Computed values

Compound; Space group; Theory; Atomic volume [Å^3/atom]; expt.
In4Si2O8(OH)F3; Pc; r2SCAN; 11.8; -
Na3YBr6; P21/c; r2SCAN+rVV10; 28.7; -
Ca₂Al₃Si (calcium aluminum silicide); R3̄m; r2SCAN; 20.2; -
olivine-type Ca₂GeS₄; -; HSE06; 25.6; -
calcite-type strontium carbonate; R3̄c; HSE06; 14.5; SrCO3 (Pnma): volume = 12.84 Å³/atom (diffraction)
La₂ZnO₄ (lanthanum zinc oxide); Cmce; HSE06; 14.0; -
GeSiTe3; P21/c; r2SCAN+rVV10; 31.2; -
HoIn intermetallic; Pm3̄m; r2SCAN; 25.8; volume = 26.88 Å³/atom (diffraction)
KAg₇Mg₁₆Al₈Te₃₂; I4̄2m; HSEsol; 31.9; -
MnCo8; I4/mmm; r2SCAN; 11.1; -
Rb4OsO4; C2/m; r2SCAN; 21.5; -
Hg₂In₂S (mercury indium sulfide); R3̄m; r2SCAN+rVV10; 24.0; -
HfMnSi; Pnma; r2SCAN; 15.6; -
Sr₁₆Y₇AlTa₈O₄₈; I4/m; r2SCAN; 13.9; -
PdGeTe₄; P2/m; r2SCAN+rVV10; 25.6; -
PtSi₆₄ (platinum silicide); R3̄m; r2SCANh; 20.0; -